First-principles data

Compound	Space group	System	Functional	Result	measured
AuLi2TaTe4	P-42m, No. 111	-	HSE06	calculated bandgap energy 1.9 eV	-
scandium arsenate	I4_1/amd, No. 141	temperature: 300	Boltzmann equation in PET-MAD, on a structure that the potential relaxed and DFT didn't	κ_C/(κ_P + κ_C) at 300 K (phonon BTE, ML potential) 5.00 %; relative contribution of four-phonon processes to the scattering of heat-carrying modes at 300 K, from the Boltzmann transport equation with a machine-learned potential 6.0 %; MLIP-BTE mean free path Λ_50 at 50% thermal conductivity accumulation at 300 K 26.7 nm; 300 K lattice thermal conductivity (LTC) along a from the Peierls–Boltzmann equation using a machine-learned potential 9.35 W m⁻¹ K⁻¹; MLIP-BTE κ_l ∥ b at 300 K 9.35 W m⁻¹ K⁻¹; κ_L along c at 300 K (MLIP-BTE) 13.49 W m⁻¹ K⁻¹	-
O23Pb8Ti8	Pm, No. 6	-	r2SCAN+U	mass density 7.68 g/cm^3; energy relative to the most stable decomposition products 69 meV atom⁻¹	-
Al4AsP3	P6_3mc, No. 186	-	r2SCAN+rVV10	mean atomic volume 21 A^3/atom	-
O9Ti2V2	C2/c, No. 15	gap: HSE06, wavelength: 248, period: 100, width: 30, height: 150	Meep, on r2SCAN with the gap of HSE06	248 nm extinction ratio as a wire-grid polarizer 47.6 dB; wire-grid polarizer transmittance at 248 nm 40 %	-
sodium metaborate	R-3m, No. 166	-	r²SCAN	mean atomic volume 13 A^3/atom	NaBO2 (R-3c): volume 11.08 Å³/atom (diffraction)
InS3Si	P-31m, No. 162	-	r2SCAN+rVV10	shear modulus 20 GPa; tensile modulus 51 GPa	-
ZnIn2SnO6	R3	-	G0W0 with spin-orbit coupling	calculated bandgap energy 3.3 eV	-
Co2La3NbO9	P2_1/c, No. 14	-	r2SCAN+U	calculated minimum direct energy gap 2.21 eV	-
Cs3MoO4	Pnma, No. 62	-	r2SCAN+U	formation energy from the elements -1.9 eV per atom	-
Cu2LiTaTe4	P-42m, No. 111	temperature: 300	Boltzmann equation in PET-MAD, on a structure that the potential relaxed and DFT didn't	κ_C/(κ_P + κ_C) at 300 K (phonon BTE, ML potential) 1.03 %; relative contribution of four-phonon processes to the scattering of heat-carrying modes at 300 K, from the Boltzmann transport equation with a machine-learned potential 11.4 %; MLIP-BTE mean free path Λ_50 at 50% thermal conductivity accumulation at 300 K 82.8 nm; 300 K lattice thermal conductivity (LTC) along a from the Peierls–Boltzmann equation using a machine-learned potential 6.57 W m⁻¹ K⁻¹; MLIP-BTE κ_l ∥ b at 300 K 6.57 W m⁻¹ K⁻¹; κ_L along c at 300 K (MLIP-BTE) 1.44 W m⁻¹ K⁻¹	-
Re3TaTi2	P4/mmm, No. 123	-	Meep, on r2SCAN	365 nm extinction ratio as a wire-grid polarizer 55.2 dB; wire-grid polarizer transmittance at 365 nm 57 %	-